DFT results

Formula  Space group  System  Functional  Volume [Å³ per atom]  lab value
AlIn3P4  No. 215  -  GGA-PBE  25.0  -
Heusler ScCu2In  Fm-3m  -  LDA  15.1  volume 16.09 Å³/atom (diffraction)
hcp yttrium  No. 194  -  GGA-PBE  32.8  volume 33.79 Å³/atom (diffraction)
Li2PdGa  No. 216  -  GGA-PBEsol  13.6  -
AlB2-type scandium diboride  No. 191  -  GGA-PBEsol  9.9  volume 10.08 Å³/atom (diffraction)
cubic cesium cadmium bromide  -  -  GGA-PBEsol  33.0  volume 30.28 Å³/atom (diffraction)
B3 zinc oxide  -  -  GGA-PBE  12.4  ZnO (P63mc): volume 11.80 Å³/atom (diffraction)
hexagonal nickel(II) telluride  -  -  RPBE  18.9  volume 18.15 Å³/atom (diffraction)
1T-tin disulfide  -  -2.25% uniaxial strain along [1-100]  SevenNet-l3i5+D3(BJ) (machine-learned potential)  22.4  -
ScBr3  Pm-3m  -  MACE-MPA-0 (machine-learned potential)  38.1  -
Nb3Ag  No. 221  -  r²SCAN  17.7  -
ZrTiGe  No. 160  -  LDA  19.2  -
zinc thioaluminate  No. 227  -  PET-OMat-S+D3(BJ) (machine-learned potential)  17.7  volume 17.88 Å³/atom (diffraction)
rock-salt magnesium sulfide  -  +2% uniaxial strain along [001]  r²SCAN  17.7  unstrained MgS (Fm-3m): volume 17.61 Å³/atom (diffraction)
beta-lead fluoride  -  -  GGA-PBEsol  17.0  volume 17.46 Å³/atom (diffraction)
Ge2SiC  No. 115  -3% biaxial strain in the (001) plane  GFN1-xTB (tight binding)  17.3  -